{"formula": "Al1 B1 N2", "sg": "P-4m2", "case": "under biaxial strain of +1.5% in the (110) plane, other dimensions fixed", "xc": "BLYP", "energy relative to the unstrained cell [meV/atom]": 6.513, "mean in-plane stress, positive in tension [GPa]": 8.233}
{"formula": "Mg2SiO4", "sg": "I-42d", "xc": "r2SCAN", "remark": "without LO-TO splitting", "top optical phonon [cm⁻¹]": 946, "expt.": "Mg2SiO4 (Fd-3m): highest zone-centre phonon = 834 cm⁻¹ (Raman)"}
{"formula": "AgMn2AlO4", "sg": "I-42m", "xc": "PBEsol", "remark": "not the ground state", "volume [Å³ per atom]": 13}
{"formula": "C2 Hf1 Si1", "sg": "R3m", "xc": "PBEsol", "energy of formation [eV per atom]": 0.0}
{"formula": "rocksalt lead(II) sulfide", "case": "+1% uniaxial strain parallel to [110]", "xc": "LDA", "volume [Å³ per atom]": 25, "expt.": "unstrained PbS (Fm-3m): volume = 25.98 Å³/atom (200 K, diffraction)"}
{"formula": "Cd1 K1 Na1 Se2", "sg": "I-4m2", "xc": "r2SCAN", "remark": "without LO-TO splitting", "top optical phonon [cm⁻¹]": 248}
{"formula": "Pt1 Si1 Ti1", "sg": "F-43m", "case": "-0.5% biaxial strain parallel to (001)", "xc": "WC", "calculated band gap [eV]": 0.9}
{"formula": "As1 Br4 Sb3 Te4", "sg": "Cm", "xc": "HSE06+D3(BJ)", "energy of formation [eV per atom]": -0.4}